When monoclinic TiTa₄NbC₆ in Cm, No. 8 (-3% uniaxial strain parallel to [010]) is calculated with DFT (PBE), the a-axis lattice constant is 10.55 Å, the b is 3.057 Å, the c lattice constant is 8.935 Å, the mass per unit volume is 11.91 g/cc, the mean nearest-neighbour distance is 2.198 Å and the smallest first-neighbour distance of carbon is 2.188 Å. When monoclinic GaNbSe₄ in P2/m, No. 10 is calculated with PBE+D3(BJ), the a-axis lattice constant is 5.804 Å, the b is 3.506 Å, the c lattice constant is 6.513 Å, the mass per unit volume is 5.997 g/cc, the mean nearest-neighbour distance is 2.557 Å and the conventional-cell β is 91.31 °. We ran DFT (r2SCAN) on cubic Ga₄Sb₃P in P4̄3m, No. 215 and found that its Poisson's ratio (Voigt–Reuss–Hill average) is 0.236, its estimated Vickers hardness (empirical correlation) is 5.932 GPa, its isotropic aggregate VP is 4.631 km/s, its aggregate shear-wave velocity VS is 2.723 km/s and its Debye temperature from elastic constants is 301.6 K. When rhombohedral Ni₄AuCuSn₂ in R3̄m, No. 166 is calculated with DFT (LDA), the DOS near EF (about ±0.2 eV) is 0.476 states/eV per atom. We ran PBE0@PBE on Ag2TaNbO6 in R3 (+2% biaxial strain in the (11-20) plane) and found that its calculated lowest direct band-gap energy E_dir is 4.570 eV. We ran DFT (PBEsol) on orthorhombic InBi in Immm, No. 71 (ε = +1% along [100], all other strain components zero) and found that its calculated VBM–CBM gap is 0.0 eV. We ran DFT (PBE) on Sr2MgB2O6 in C2/m and found that its calculated lowest direct band-gap energy E_dir is 4.588 eV. In the lab, Sr2MgB2O6 (C2/m) shows an optical gap of 7.21 eV (single crystal, UV cut-off edge in transmission). We ran HSEsol on monoclinic YScSi₂O₇ in C2, No. 5 and found that its calculated lowest direct band-gap energy E_dir is 6.690 eV. We ran PET-MAD-S 1.6 (machine-learned potential) on tetragonal Ba₂HfZrO₆ in P4/mmm, No. 123 and found that its atomic volume is 15 A^3/atom. When monoclinic Sn₇Ge in Cm, No. 8 is calculated with DFT (PBEsol), the atomic volume is 33 A^3/atom. When monoclinic In₂GaAl₃P₆ in Cm, No. 8 (-2% uniaxial strain parallel to [010]) is calculated with DFT (PBEsol), the atomic volume is 22 A^3/atom. We ran DFT (PBEsol) on β-Ga₂O₃ (+1.5% (010) biaxial strain) and found that its atomic volume is 11 A^3/atom. Experimentally, unstrained Ga2O3 (C2/m) has a volume of 10.44 Å³/atom (273 K, diffraction). We ran DFT (r2SCAN) on orthorhombic TiRu₃Al₆ in Amm2, No. 38 (+1% (010) biaxial strain) and found that its longest Ti bond length in the first coordination shell is 3.154 Å and its relative change in the (010) interplanar spacing is -0.648 %. When ZrCo6Si2Ge4 in P-6m2 is calculated with DFT (PBE) (remark: doubtful: it includes the strain energy of another functional's geometry), the enthalpy of formation is -0.3 eV/atom. We ran EAM (force field) on Ta2MoCo9 in R-3m and found that its Voigt–Reuss–Hill shear modulus is 60.55 GPa, its isotropic Young's modulus in the Voigt–Reuss–Hill (VRH) scheme is 164.9 GPa, its elastic constant C11 is 301.3 GPa, its elastic constant C12 is 169.7 GPa, its elastic constant C13 is 130.3 GPa and its elastic constant C33 is 327.1 GPa. We ran DFT (PBEsol) on LaNdO3 in P3m1 and found that its net magnetic moment μ is 0.6 μB per atom.